Simulation summary

When rhombohedral SrCaS2 [R-3m] is calculated with vdW-DF-cx, the atomic volume is 24.9 Å³/atom.
We ran LDA+SOC on monoclinic Cd3BiClI2 [Pm] and found that its atomic volume is 34.8 Å³/atom.
When tetragonal Ge4AsP3 [I4mm] is calculated with DFT (LDA), the atomic volume is 17.8 Å³/atom.
When orthorhombic Nb4Cu [Fmmm] is calculated with DFT (r2SCAN), the atomic volume is 16.8 Å³/atom.
When trigonal NaCaLaF6 [P3] (-1% biaxial strain parallel to (0001)) is calculated with PET-OMat-S (machine-learned potential), the atomic volume is 13.6 Å³/atom.
When tetragonal ZrPtNiZn [I-4m2] is calculated with HSEsol, the atomic volume is 15.0 Å³/atom.
We ran PET-OMat-S (machine-learned potential) on cubic Ag3TaSe4 [P-43m] and found that its atomic volume is 30.9 Å³/atom.
We ran DFT (PBEsol) on tetragonal NbCoRuSi2 [I-4m2] and found that its atomic volume is 13.6 Å³/atom.
We ran PET-OMat-S (machine-learned potential) on rhombohedral LiAg [R-3m] and found that its atomic volume is 16.6 Å³/atom. As measured, LiAg (Pm-3m) has a volume of 15.90 Å³/atom (diffraction).
We ran DFT (r2SCAN) on RhIn [P63/mmc] and found that its atomic volume is 19.0 Å³/atom. Experimentally, RhIn (Pm-3m) has a volume of 16.32 Å³/atom (diffraction).
We ran DFT (LDA) on rhombohedral Sn3Ge3Pb2 [R3m] and found that its atomic volume is 29.7 Å³/atom.
We ran DFT (LDA) on CdHg3Se3Te [R3m] and found that its atomic volume is 29.2 Å³/atom.
We ran DFT (r2SCAN) on trigonal AgAlS2 [P3m1] (+0.5% biaxial strain parallel to (10-10)) and found that its atomic volume is 18.5 Å³/atom. When unstrained AgAlS2 (P3m1) is measured, the volume is 18.14 Å³/atom (diffraction).
When trigonal SiGe [P3m1] is calculated with rVV10+SOC, the atomic volume is 22.2 Å³/atom.
We ran optPBE-vdW on orthorhombic In3BP2Sb2 [Pmm2] and found that its atomic volume is 26.9 Å³/atom.
When SnGeP2 [I-42d] is calculated with SevenNet-l3i5 (machine-learned potential) (remark: doubtful: it relaxed to a cell whose proportions differ from the given one's by over 8%), the atomic volume is 24.6 Å³/atom.